Simulation summary

Mg2SnSiN4 in I-4, Sb substituting for Si, 1 in 4; PBE; unit-cell edge length a 4.787 Å; c lattice constant 9.093 Å; ⟨dNN⟩ (dopant site, 4-fold coordination) 2.045 Å; relative change in volume per atom 4.418 %
Ba2HfO4 in I4/mmm, (001) surface, 13.6 Å thick; PBE; IP 3.7 eV
GeHfO4 in P6_3mc; r2SCAN; cell volume per atom 25 Å^3/atom [experiment: GeHfO4 (I41/a): volume = 10.34 Å³/atom (diffraction)]
Mn2CoO3 in Immm, (001) surface, 4.5 Å film; rigid-ion Morse (force field); surface energy σ 1.7 J m⁻²
TiTaAl4 in Amm2, Cd-for-Al substitution (Cd_Al) (site 2 of 4), site fraction 1/24; PBE; mean density of states in a window of roughly ±0.4 eV centred on EF 0.422 states/eV per atom
WMoTe4 in Pmn21, sheet, 1 layer; PBE; electron work function 4.4 eV
AuIn2AgSn in Amm2; r2SCAN; computed bandgap energy 0.0 eV
Fe3Ni2 in R-3m, (0001) surface, 12.1 Å film; vdW-DF2; magnetic moment per atom 1.9 μB/atom